Computed values

## B19 MoRh (Pmma), uniaxial strain ∥ [100]: -2.4%
PET-MAD-S 1.6 (machine-learned potential) results
V/N: 14.3 A^3/atom

## MnFePtNi5 (Amm2)
r2SCAN meta-GGA results
V/N: 11.7 A^3/atom

## MoPt5 (P4/mmm)
DFT (PBEsol) results
formation energy from the elements: -0.17 eV per atom

## GaAl5P4As2 (Cm), +2% biaxial strain parallel to (001)
GW (G0W0 from PBE) results
theoretical lowest direct band-gap energy E_dir: 2.164 eV

## ScBiO3 (Cc), +1.5% strain along [001], no Poisson relaxation
DFT (PBEsol) results
strain energy per atom: 1.780 meV/atom
axial stress under uniaxial loading (tensile positive): 3.206 GPa

## MoSi2 (P4/mmm)
MACE-MPA-0 (machine-learned potential) results
formation energy from the elements: -0.06 eV per atom
expt.: MoSi2 (I4/mmm): formation enthalpy -132 kJ/mol (298 K, Knudsen effusion)

## C9H6CrO3 (P21/m), at 3 GPa
r²SCAN+rVV10 results
average electron effective mass: 2.03 m0

## Sc2Pd3Au4 (C2/m)
PET-MAD-S 1.6 (machine-learned potential) results
lowest zone-centre optic mode frequency (negative when imaginary): 61.52 cm^-1

## ordered BiSe1.75S0.25 (Cm), uniaxial strain ∥ [010]: -0.8%
PET-OMAD-S+D3(BJ) (machine-learned potential) results
V/N: 24.5 A^3/atom

## C16H22Br6F2N2Sn (P-1)
r²SCAN+rVV10 results
formation energy from the elements: -0.37 eV per atom

## TiNbCo3Al3 (Pmm2)
DFT-LDA results
DOS near EF (about ±0.2 eV): 1.115 states/eV per atom
DOS spin polarization near EF: -21.33 %
maximum local spin moment: 0.771 μ_B

## ZrO2 (Pbcn)
MACE-MPA-0 (machine-learned potential) results
formation energy from the elements: -3.50 eV per atom
expt.: ZrO2 (phase not stated): formation enthalpy -266 kcal/mol

## CrIr4 (I4/m)
MS0 results
DOS near EF (about ±0.2 eV): 0.892 states/eV per atom

## AuSnBi (I4mm)
rev-vdW-DF2 results
formation energy from the elements: -0.03 eV per atom

## SrP2PtO6 (R-3), cell parameters taken from SrB2PtO6
DFT (PBEsol) results
median optical transition energy: 6.337 eV

## Pt5Cu (P-62m)
r²SCAN+SOC results
remark: doubtful: it includes the strain energy of another functional's geometry
formation energy from the elements: 0.01 eV per atom

## Sc3IrRhGe (I4/mmm)
GAM results
remark: doubtful: it relaxed to a cell whose proportions differ from the given one's by over 8%
V/N: 17.7 A^3/atom

## NbMo7 (P4/mmm)
MS0 results
V/N: 15.8 A^3/atom

## La3ZnN (P4/mmm)
DFT (PBEsol) results
a-axis length: 3.784 Å
cell parameter along the c axis: 8.165 Å
density ρ: 7.047 g/cm³
mean nearest-neighbour distance: 2.589 Å

## CS14 (R-3m)
DFT-LDA results
hole eff. mass (directional harmonic avg.): 3.103 m0

## CrNiF6 (R-3)
r2SCAN meta-GGA results
maximum local spin moment: 1.824 μ_B

## LiGaO2 (P63/mmc)
DFT (PBEsol) results
lowest zone-centre optic mode frequency (negative when imaginary): -213.6 cm^-1

## NaCl3 (R-3m)
r2SCAN meta-GGA results
formation energy from the elements: -1.04 eV per atom

## ordered Sr0.25Ca1.75Ni (P1)
DFT (PBEsol) results
DOS near EF (about ±0.4 eV): 0.815 states/eV per atom